Computed values

crystal & space group & system & functional & remark & result & experiment \\
\hline
Al3 Cu4(11$\bar{2}$0) surface & R$\bar{3}$m & 4.0-Å-thick slab & EAM (force field) & - & γ$_{surf}$ 1.27 J/m2 & - \\
Cd4 Mg2 Se3 Te3 & P3m1 & Sb$_{\mathrm{Cd}}$ center (site 2 of 4), 1 out of 12 & DFT-PBEsol & - & unit-cell edge length a 4.444 angstrom; lattice parameter c 21.65 angstrom; mean distance between the dopant and its 4 nearest neighbours 2.907 angstrom; ΔV/V (per-atom volumes) 1.348 % & - \\
B2 HfCo & Pm-3m & (110) surface, 6.6 Å film & DFT-PBEsol & doubtful & D(E) averaged from about 0.2 eV below to about 0.2 eV above E$_F$ 0.659 states/eV per atom; highest spin moment of any atom 0.000 μ_B & - \\
zinc-blende CdTe(110) surface & F$\bar{4}$3m & 4.7-Å-thick slab & revPBE & - & ionization potential 5.33 eV & ionisation energy 5.8 eV ((110) face) \\